First-principles data

crystal & space group & system & theory & remark & result & observed \\
\hline
Ti$_2$MoNbRu$_4$ & Pmmm & - & PBE & - & theoretical density 9.536 g/cm³; mean nearest-neighbour distance 2.660 Å; unit-cell edge length a 3.043 Å; lattice parameter b 6.075 Å; c 6.490 Å; average distance from the Mo site to its 14 nearest neighbors 2.905 Å & - \\
Mg2CdZnO4 & C2/m & - & HSE06+D3(BJ)-ATM & - & computed band-gap energy 2.41 eV & - \\
hexagonal-diamond Ge & P63/mmc & +1.5% biaxial strain in the (0001) plane & PBEsol & - & strain energy 4.923 meV/atom; avg. in-plane stress (+ = tension) 2.273 GPa & - \\
ZnTlGaO4 & R3m & +2% uniaxial strain along [11-20] & PET-OMAD-S (machine-learned potential) & - & volume per atom 12.3 Å³/atom & - \\
Ag & Im-3m & - & PET-OMat-S (machine-learned potential) & - & C11 84.32 GPa; C12 90.93 GPa; C44 51.01 GPa & - \\
Au$_5$Sb & R32 & - & PET-OMat-S (machine-learned potential) & - & lowest zone-center optical phonon frequency (negative if imaginary) 27.16 cm^-1 & - \\
HfRu$_2$IrO$_8$ & C2/m & - & PBE & - & volume per atom 11.3 Å³/atom & - \\
Sn$_3$C$_2$Ge & Cm & - & PBE+D3 & - & computed band-gap energy 0.00 eV & - \\
BaSrFeBiO$_6$ & F$\bar{4}$3m & at a pressure of 6 GPa & HSE06 & not the ground state & largest atomic spin magnetic moment 3.089 μ_B & - \\
InAgS & Pmmm & at a pressure of 15 GPa & r2SCAN & - & DOS near E$_F$ (about ±0.4 eV) 0.303 states/eV per atom & - \\
GeSi$_3$C$_4$ & Cm & - & PW91 & - & computed min. direct gap 2.806 eV & - \\
hexagonal CsMgCl3 & P63/mmc & - & PBE & - & unit-cell edge length a 7.434 Å; c 6.261 Å; theoretical density 2.921 g/cm³; mean nearest-neighbour distance 2.760 Å; minimum distance from Cl to its nearest neighbors 2.520 Å; longest Cl–X distance (X = first-shell neighbor) 2.520 Å & a = 7.269, c = 6.187 Å, density 3.07 g/cm³ (hexagonal, CsNiCl3 type, single crystal, directly measured density) \\